Simulation summary

Zr3BiH5 (P4/nmm, #129), no spin
functional: r2SCAN+rVV10
density: 7.35 g/cm³
cohesive energy: 4.15 eV/atom
states at Fermi level: 0.183 per eV per atom

Te–Ga in 2 µm of silicon, doped to 8e15 cm⁻³
functional: VASP (PBE, one k-point)
first level above the valence edge: 0.836 eV
last level's depth under the conduction edge: 0.318 eV
log10 of the dark current: -20.1 A/cm²

BaSn2H (P3m1, #156)
functional: r2SCAN+rVV10
formation energy: -0.4 eV/atom

BaAl2O(BO3)2 (R32, #155)
functional: r2SCAN+rVV10
formation energy: -3.1 eV/atom

Nd2O2Se (neodymium oxyselenide) (I4/mmm, #139), (105) surface plane
functional: DFT (r2SCAN)
surface energy: 0.9 J/m2

Cs2TeO3 (cesium tellurite) (P321, #150)
functional: DFT (r2SCAN)
formation energy: -1.6 eV/atom

ThIr3 (R-3m, #166)
functional: DFT-PBE
volume: 19 Å³/atom

NbRuSb half-Heusler
functional: r2SCAN+rVV10
volume: 19 Å³/atom

CuAlO2, doped with 10^20.3 cm⁻³ Mg and 10^16 cm⁻³ Ag, grown at 1100 °C with anion share 0.2 and copper share 0.9
functional: VASP (PBEsol with hybrid band edges)
remark: in holes, at the solubility limit
log10 of the doping limit per cm³: 17.48

In(TeO3)Cl (P21/c, #14)
functional: HSE06+D3
computed least direct gap: 4.58 eV
density: 5.62 g/cm³
energy above competing phases: -16 meV/atom

Br–Si–O–Si(O)–H dimer structure
functional: Quantum ESPRESSO (PBE, equivalent core)
O 1s shift: -0.46 eV
Si 2p shift of the left atom: 1.61 eV

SnMo6Se8 (R-3, #148), point defect V(Se)^{0}
functional: r2SCAN+rVV10
change of the net moment by a vacancy: 0.00 μB

La3CuHfS7 (P63, #173)
functional: DFT (r2SCAN)
bulk modulus: 38 GPa

CdAl2Te4 (I-42m)
functional: HSE06+D3
computed least direct gap: 2.21 eV
density: 5.28 g/cm³
energy above competing phases: 13 meV/atom
experiment: CdAl2Te4 (defect chalcopyrite or defect stannite): density = 5.1 g/cm³ (298 K)

β-strontium bromide (Fm-3m, #225)
functional: DFT (r2SCAN)
density: 4.05 g/cm³
energy above competing phases: 11 meV/atom
cohesive energy: 3.89 eV/atom
experiment: SrBr2 (P4/n): cohesive energy = 271.8 kcal/mol, or 3.929 eV per atom (298 K); SrBr2 (tetragonal, P4/n): density = 4.216 g/cm³ (298 K)

η-Hf3N2 (R-3m, #166)
functional: DFT (r2SCAN)
formation energy: -1.6 eV/atom

BaMg2I6 (P-31m, #162)
functional: DD-RSH-CAM with spin-orbit coupling
computed band gap: 5.3 eV

TiC/HfO2 (2.1 nm)/SiO2 (0.5 nm) gate stack with 2 Ta in the cap plane, 3 vacancies in the oxygen plane, 4 vacancies in the contact plane and 2 N in the second plane
functional: our DFT code (LDA)
threshold voltage: 0.335 V
log10 of the gate leakage: -4.24 A/cm²
channel charge: 6.20 10¹²/cm²
effective work function: 4.53 eV
work of separation: 11.6 J/m²

Li2RaBaH6 (Fm-3m)
functional: DFT (r2SCAN)
volume: 13 Å³/atom

D023-ZrGa3, point defect H(i)
functional: DFT-PBE
binding energy of one added H atom: -0.66 eV
volume that one added H atom takes up: 3.9 Å³
change of the cell's net moment with one H atom added: 0.00 μB

CaCu5Sb (P21/m, #11)
functional: DFT (r2SCAN)
formation energy: -0.2 eV/atom

Hf2Ge3Sb (P21/m, #11)
functional: DFT (r2SCAN)
net magnetic moment: 0.0 μB/atom

BaCCl (C2/m)
functional: vdW-DF-cx
density: 3.83 g/cm³
energy above competing phases: 95 meV/atom

K2PdP2 (I41/amd, #141)
functional: r2SCAN+rVV10
formation energy: -0.6 eV/atom

P-Be defect in Al6Ga30N36
functional: HSE06 level and multiphonon plus radiative capture, with detailed balance
DLTS peak temperature: 642 K

Pd3Tl (I4/mmm, #139)
functional: DFT-PBE
density: 12.77 g/cm³
energy above competing phases: 11 meV/atom
cohesive energy: 3.48 eV/atom
states at Fermi level: 0.74 per eV per atom

La2PdAu (Pmma, #51)
functional: DFT (r2SCAN)
formation energy: -0.9 eV/atom

Hf(HPO3)2 (P21/c, #14)
functional: DD-r2SCANH with spin-orbit coupling
computed band gap: 9.9 eV

Li2Ta3WO12(021) (Cmm2, #35)
functional: DFT (r2SCAN)
surface energy: 0.8 J/m2

beta-As2Te3 (R-3m)
functional: DFT (r2SCAN)
volume: 30 Å³/atom
experiment: As2Te3 (C2/m): volume = 28.45 Å³/atom (diffraction)

NiIn2 (Fm-3m, #225)
functional: DFT (r2SCAN)
formation energy: -0.2 eV/atom

Ba4Bi3(100) (I-43d, #220)
functional: DFT-PBE
surface energy: 0.3 J/m2